Simulation summary

compound & symmetry & theory & volume [Å³ per atom] & experimental value \\
\hline
Ca$_3$Mn$_2$N$_4$ & Pnna & DFT-r2SCAN & 14 & - \\
ordered Zr$_{0.5}$Ti$_{0.5}$Ag$_2$ & P4/mmm & DFT-r2SCAN & 18 & - \\
CsTlZn$_2$Cl$_8$ & R$\bar{3}$ & r²SCAN+rVV10 & 27 & - \\
FrK$_4$Br$_5$ & Immm & r²SCAN+rVV10 & 38 & - \\
LiNpBr$_6$ & R$\bar{3}$ & r²SCAN+U & 32 & - \\
HfMn3P2 & C2/m & DFT-r2SCAN & 13 & - \\
ScZrFeIr & F$\bar{4}$3m & DFT-r2SCAN & 17 & - \\
C$_{26}$H$_{24}$CuF$_2$N$_4$O$_8$ & P$\bar{1}$ & r²SCAN+rVV10 & 10 & - \\
SnTcBr6 & C2/m & r²SCAN+rVV10 & 30 & - \\
Co$_3$F$_8$·2H$_2$O & P$\bar{1}$ & r²SCAN+U & 10 & - \\
Ba$_6$TeSe$_5$ & C2/m & r²SCAN+rVV10 & 37 & - \\
MgTiIrGa & F$\bar{4}$3m & DFT-r2SCAN & 15 & - \\
MgAgZn & Immm & DFT-r2SCAN & 17 & - \\
CoHf$_6$Br$_{15}$ & Im$\bar{3}$m & r²SCAN+rVV10 & 27 & - \\
Sr2Co2O5 & Pm & r²SCAN+U & 13 & Sr2Co2O5 (Ima2): volume 13.36 Å³/atom (diffraction) \\
Hf$_4$Rh$_3$Zn & I4/mmm & DFT-r2SCAN & 18 & - \\